- 3C-SiC (space group F-43m): DFT-r2SCAN calculated min. direct gap 5.063 eV; vs lab value: smallest direct gap = 6.0 eV (3C, 298 K)
- AuIn2Sn (space group P-6m2): DFT-r2SCAN D(E) averaged from about 0.2 eV below to about 0.2 eV above E_F 0.435 states/eV per atom, isotropically averaged Drude plasma energy 8.315 eV, ω_p (basal plane) 8.172 eV, intraband plasma energy for polarisation parallel to the c axis 8.594 eV, bulk resistivity × MFP, directional mean 9.278 10⁻¹⁶ Ω m², ρλ figure of merit for basal-plane transport 9.781 10⁻¹⁶ Ω m²
- ordered Sn0.125Si0.875 (space group I-42m), on the lattice of GeSi7: PBE0@PBE calculated E_gap 1.48 eV
- CrB-type NiB: DFT-PBEsol maximum first-shell Ni–neighbour separation r_max 2.151 Å
- rock-salt CaSe, at 4 GPa: DFT-PBEsol bulk modulus K 68 GPa; vs lab value: CaSe (NaCl type, Fm-3m) at ambient pressure: bulk modulus = 49 GPa (mean cation polyhedral modulus, equals crystal's by symmetry)
- InBPSb (space group R3m): vdW-DF-C09 stiffness matrix element C13 34.87 GPa, stiffness matrix element C33 176.6 GPa, stiffness matrix element C44 35.06 GPa, Poisson's ratio (Hill) 0.249, Vickers hardness (empirical model) 6.682 GPa, longitudinal acoustic velocity (polycrystalline average) 5.037 km/s
- IrCuAl (space group P3m1): DFT-r2SCAN elastic Debye temperature θ_D 374.3 K
- B2 PdBe (space group Pm-3m): PET-OMAD-S (machine-learned potential) Hill shear modulus 66.63 GPa, isotropic Young's modulus in the Voigt–Reuss–Hill (VRH) scheme 177.3 GPa, stiffness matrix element C11 239.0 GPa, stiffness matrix element C12 142.2 GPa, stiffness matrix element C44 82.56 GPa, Poisson's ratio (Hill) 0.331
- ordered Sc0.5Al0.5N (space group R-3m), -1.6% biaxial strain in the (0001) plane: PET-OMAD-S+D3(BJ) (machine-learned potential) average lattice thermal conductivity at 300 K 35.53 W/m-K, phonon thermal conductivity perpendicular to the c-axis at 300 K 37.33 W/m-K, lattice thermal conductivity κ_L along c at 300 K 31.93 W/m-K, orientation-averaged phonon thermal conductivity at 300 K for isotopically pure material 35.55 W/m-K
- ordered AlP0.5As0.5 (space group P3m1), +3.6% biaxial strain in the (0001) plane: DFT-PBE energy relative to the unstrained structure 28.38 meV/atom, ⟨σ_∥⟩ (tension positive) 5.389 GPa
- rock-salt BaSe (space group Fm-3m), +2% biaxial strain in the (001) plane: DFT-PBE cell volume per atom 39.1 Å³ per atom; vs lab value: unstrained BaSe (Fm-3m): volume = 35.94 Å³/atom (diffraction)
- Fe (space group Fm-3m): DFT-PBE (remark: doubtful) D(E) averaged from about 0.4 eV below to about 0.4 eV above E_F 1.641 states/eV per atom